r2SCAN predicts that NiPtCoFe5 in P4/mmm, #123 has a magnetic moment per atom of 2.1 μB per atom.
rev-vdW-DF2 gives Fe3SSe2 in P4/nmm, #129 (ε_biax = +0.8% in the (001) plane) a magnetic moment per atom of 0.0 μB per atom.
PBEsol predicts that MnVSr2O6 in P4/mmm, #123 has a magnetic moment per atom of 0.3 μB per atom.
As measured, TiCo2Sn (L2_1 Heusler, Fm-3m) at ambient pressure has a saturation moment per atom of 0.4925 μB (5 K, SQUID magnetometry). PBE predicts that Heusler TiCo2Sn in Fm-3m (at 1.5 GPa) has a magnetic moment per atom of 0.5 μB per atom.
In the lab, unstrained Co2B (Al2Cu type, I4/mcm) shows a saturation moment per atom of 0.507 μB (bulk magnetic measurements). PBE predicts that dicobalt boride in I4/mcm, #140 (ε_biax = +3% in the (001) plane) (remark: doubtful) has a magnetic moment per atom of 0.7 μB per atom.
As measured, MnB2 (P6/mmm) has a saturation moment per atom of 0.0633 μB (AlB2 type). LDA gives manganese diboride in P6/mmm, #191 (remark: not the ground state) a magnetic moment per atom of 0.6 μB per atom.
PBEsol predicts that CoMn15 in Pm-3m, #221 has a magnetic moment per atom of 1.0 μB per atom.
WC predicts that FeCsSe2 in Immm, #71 (ferromagnetic configuration) has a magnetic moment per atom of 0.7 μB per atom.
PBE predicts that NbTiTa4C2N4 in P3m1, #156 (remark: doubtful) has a magnetic moment per atom of 0.1 μB per atom.
When Co0.75Mn0.25 (alloy, Fm-3m) is measured, the saturation moment per atom is 0.5 μB (magnetisation). TPSS predicts that MnCo3 in Pm-3m, #221 (remark: doubtful) has a magnetic moment per atom of 0.4 μB per atom.
r2SCAN gives Rh3Co7 in P3m1 a magnetic moment per atom of 1.5 μB per atom.
r2SCAN predicts that manganese ditelluride in P6_3/mmc, #194 has a magnetic moment per atom of 1.0 μB per atom.
LDA gives CeOTe in P3m1, #156 (ε_biax = -1.6% in the (11-20) plane) a magnetic moment per atom of 0.0 μB per atom.
LDA gives Fe2IrAl in P4/mmm a magnetic moment per atom of 0.3 μB per atom.
PBE+D3(BJ) predicts that Ti2VS2Se4 in C2/m, #12 has a magnetic moment per atom of 0.1 μB per atom.
PBE gives FeNi3B2 in Fmm2 (-0.75% biaxial strain in the (100) plane) a magnetic moment per atom of 0.3 μB per atom.
r2SCAN gives AgCo3Mn4O12 in R-3, #148 a magnetic moment per atom of 1.0 μB per atom.
PBE0 gives GaAlNd2O6 in R-3, #148 (at a pressure of 15 GPa) a magnetic moment per atom of 0.6 μB per atom.
PBEsol predicts that Cu2TiZr in Cm, #8 (+0.5% strain applied along the [001] axis) has a magnetic moment per atom of 0.0 μB per atom.
r2SCAN+rVV10 gives WReSSe3 in P3m1 (at 1 GPa) a magnetic moment per atom of 0.1 μB per atom.
PBEsol gives CuAg2Co in R3m, #160 (-3% strain applied along the [0001] axis) a magnetic moment per atom of 0.4 μB per atom.
PBE+U predicts that W2CuLi2O8 in P-1, #2 has a magnetic moment per atom of 0.1 μB per atom.
PBEsol gives manganese dioxide in I4_1/amd, #141 (remark: not the ground state) a magnetic moment per atom of 1.0 μB per atom.
LDA predicts that HfFe6Ge6-type Sn6Mn6Lu has a magnetic moment per atom of 0.9 μB per atom.